Simulation summary

calcium bismuth vanadium oxide (CaBiVO₅) (P-1, #2); r2SCAN shifted to the HSE06 gap; n(589 nm) at 48° from the a axis: 2.12; refractive index n for 589 nm light polarised at 22° to the c axis: 2.15; 589 nm refractive index along an indicatrix axis inclined at 42° to b: 2.20
rubidium gadolinium erbium sulfide (Rb₂GdErS₄) (P-3m1, #164); r2SCAN+rVV10 shifted to the HSE06 gap; real part of the refractive index at 589 nm with the electric field perpendicular to c: 2.30; n (E ∥ c, λ = 589 nm): 2.19
thallium copper mercury iodide (Tl₂CuHgI₆) (C2/m, #12); r2SCAN+rVV10 shifted to the HSE06 gap; 589 nm refractive index along an indicatrix axis inclined at 32° to b: 1.96; refractive index n for 589 nm light polarised at 33° to the c axis: 2.15; principal refractive index at 589 nm (axis close to the bc-plane normal): 2.68
Y₄O₄Se₃ (Amm2, #38); r2SCAN shifted to the HSE06 gap; refractive index at 589 nm for light polarized along a: 4.92; refractive index along the b axis at 589 nm: 2.39; n (E ∥ c, λ = 589 nm): 2.27
2H-gallium(II) sulfide; r2SCAN+rVV10 shifted to the HSE06 gap; real part of the refractive index at 589 nm with the electric field perpendicular to c: 2.63; n (E ∥ c, λ = 589 nm): 2.60 [measured: refractive index 2.65 (beta, hexagonal layered, single crystal, at 1000 nm, in the basal plane, 300 K, optical transmission and reflection), refractive index 2.715 (at 633 nm)]
Bi₂₄O₃₃(AsO₄)₂ (P222, #16); r2SCAN shifted to the HSE06 gap+SOC; refractive index at 589 nm for light polarized along a: 2.48; refractive index along the b axis at 589 nm: 2.53; n (E ∥ c, λ = 589 nm): 2.45
beta-oxalic acid (C₂H₂O₄); r2SCAN+rVV10 shifted to the HSE06 gap; refractive index along the b axis at 589 nm: 1.58; refractive index at 589 nm normal to the bc plane: 1.63; n (E ∥ c, λ = 589 nm): 1.72
copper antimony disulfide (CuSbS₂) (Cc, #9); r2SCAN shifted to the HSE06 gap; refractive index along the b axis at 589 nm: 3.58; n(589 nm) at 31° from the a axis: 3.69; refractive index n for 589 nm light polarised at 43° to the c axis: 4.03